First-principles data

| Compound | Space group | Case | Method | Remark | Result | observed |
|---|---|---|---|---|---|---|
| B₂PSb(112̄0) | R3m | t_film = 8.6 Å | r2SCAN | - | calculated smallest direct gap 0.511 eV | - |
| HfZrSn₂S₈(100) | I4̄m2 | t_film = 8.3 Å | SCAN+rVV10 | - | ionization potential 6.30 eV | - |
| NdBr3 | Cmcm | - | LDA | - | net magnetic moment 0.75 μB per atom | - |
| La₂YLuO₆ | P2₁/c | neutral missing yttrium atom (v_Y), supercell size: 40 atoms, reference: pure elements | PBEsol | - | formation energy 13.00 eV | - |
| SrTl2SnCl6 | R3 | - | PBEsol | - | lattice constant a 7.676 Å; lattice constant c 18.95 Å | - |
| SnGeTa₂O₆ | C2 | - | r2SCAN | - | mean distance from Sn to its 2 nearest neighbours 2.274 Å; mean distance from Ge to its 2 nearest neighbours 2.162 Å | - |
| AgAlS₂(010) | Pna2₁ | t_film = 15.7 Å | PBEsol | - | surface energy 0.49 J/m² | - |
| HfZrSbAs | P6̄m2 | - | PET-OMat-S (machine-learned potential) | - | volume 22.3 Å³ per atom | - |
| Cs3RbTe2 | P-4m2 | neutral Te vacancy, 24-atom cell | HSE12s | - | calculated widest gap near the Fermi level 1.626 eV; calculated gap between filled and empty levels 0.781 eV | - |
| TaZn3 | P63/mmc | (10-10) surface, 11.9 Å film | r2SCAN | - | density of states within about 0.2 eV of the Fermi level 0.409 states/eV per atom | - |
| NbW₂S₃Te₃ | Cm | selenium substituting for sulfur (Se_S) (site 2 of 3), sublattice concentration 1/9 | rev-vdW-DF2 | - | density of states within about 0.4 eV of the Fermi level 0.364 states/eV per atom | - |
| C15 CaPd₂ | Fd3̄m | sodium substituting for calcium (Na_Ca), doped with 12.5% sodium | LDA | - | density of states within about 0.4 eV of the Fermi level 0.493 states/eV per atom | - |
| RbMnP | P4/nmm | neutral H interstitial, 24-atom cell | r2SCAN | - | density of states within about 0.4 eV of the Fermi level 0.591 states/eV per atom; spin polarisation near the Fermi level -25.00 %; net spin moment of the cell 16.18 μB; largest spin moment on one atom 2.179 μB | - |
| BaScIrO6 | P312 | neutral Li interstitial, 27-atom cell, from the pure elements | MACE-MPA-0 (machine-learned potential) | - | formation energy -2.92 eV | - |
| Ni2Au3CuSn6 | P-3m1 | neutral Cu-on-Au antisite (next to 1 Cu, 1 Ni and 6 Sn), 36-atom cell | r2SCAN | - | density of states within about 0.4 eV of the Fermi level 0.382 states/eV per atom | - |
| AgIn₂ | Fm3̄m | neutral nitrogen in an interstitial position (Nᵢ), 24-site supercell | r2SCAN | - | largest shift of a host atom 0.517 Å | - |
| BaAuZnIn | R3m | neutral missing indium atom (v_In), supercell size: 32 atoms, reference: pure elements | HSE06 | doubtful: it includes the strain energy of another functional's geometry | formation energy 0.88 eV | - |
| Ca4HfPtO8 | P2/m | - | PBEsol | - | transverse speed of sound in a polycrystal 3.277 km/s; elastic Debye temperature 466.3 K | - |
| Bi2FeAlO6 | R-3 | Co substituting for Fe, 1 in 4 | HSE06 | not the ground state; doubtful: it includes the strain energy of another functional's geometry | substitution energy 1.25 eV | - |
| Hf5Zn | Cmmm | (010) surface, 12.9 Å film | PBEsol | - | surface energy 2.11 J/m² | - |
| Pu₂O₂S | P3̄m1 | - | r2SCAN | - | volume 17.7 Å³ per atom | volume = 18.13 Å³/atom (diffraction) |
| CaRh2Al2 | P4/mbm | (100) surface, 7.4 Å film | r²SCAN+rVV10 | doubtful: it includes the strain energy of another functional's geometry | surface energy 2.09 J/m² | - |
| Ta₂VPd₉ | P4/mmm | neutral nitrogen in an interstitial position (Nᵢ), supercell size: 24 atoms, reference: pure elements | PBEsol | not the ground state | formation energy 0.03 eV | - |
| monoclinic ZrO₂(001) | P2₁/c | t_film = 5.2 Å | PBEsol | - | surface energy 1.32 J/m² | ZrO2 (monoclinic, P21/c): mean surface energy = 3.4 J/m² (surface enthalpy, anhydrous surface, averaged over facets, calorimetry on nanoparticles) |
| Pd₂Se₃ | R3̄c | - | r2SCAN | - | density of states within about 0.4 eV of the Fermi level 0.475 states/eV per atom | - |
| Pt₂Cu | I4₁/amd | - | HSE06 | - | calculated band gap 0.00 eV | - |
| Sc4Ag2ZnAl | R-3m | neutral Ag-on-Sc antisite (14-fold site), 32-atom cell, from the pure elements | HSE06 | doubtful: it includes the strain energy of another functional's geometry | formation energy 0.80 eV | - |
| Sc₂AgAuAl₂ | P3 | - | PBEsol | - | volume 18.1 Å³ per atom | - |
| Ba₈CuGa₂(110) | C2/m | t_film = 10.8 Å | LDA | - | work function 0.56 eV | - |
| Ba₂Mg₄In₃Ga | P4̄m2 | neutral boron in an interstitial position (Bᵢ), 30-site supercell | mBEEF | - | density of states within about 0.4 eV of the Fermi level 0.535 states/eV per atom | - |
| AuAsTe | - | (010) film, about 8 Å thick (on the ordered crystal's own axes), with Sb for the outermost As | PBEsol | - | work function 4.53 eV | - |
| ZrPd₂Sb | P6₃/mmc | silicon substituting for antimony (Si_Sb), sublattice concentration 1/8 | PBEsol | - | density of states within about 0.4 eV of the Fermi level 0.534 states/eV per atom | - |